DFT results

Al2In3As2Sb3 [R3m, rhombohedral] by PET-OMAD-S (machine-learned potential) → volume 29.7 Å³/atom
gold trichloride (AuCl3) [P2_1/c, monoclinic], 1.5 GPa by rev-vdW-DF2 → volume 24.0 Å³/atom [lab value: AuCl3 (P21/c) at ambient pressure: volume = 26.81 Å³/atom (diffraction)]
Pt5Ag [P4/mmm], +1.6% biaxial strain in the (100) plane by r2SCAN → volume 15.9 Å³/atom
Ni4ScAs2 [P4_2/mnm, tetragonal] by PBEsol → volume 13.0 Å³/atom
NbRhAuZn [I-4m2] by PET-OMat-S (machine-learned potential) → volume 15.9 Å³/atom
MnNbO3 [R-3c] by PBEsol → volume 11.4 Å³/atom
LiSe [Cmce, orthorhombic] by PET-OMat-S (machine-learned potential) → volume 19.6 Å³/atom
Nb3W2 [C2/m] by BEEF-vdW → volume 17.2 Å³/atom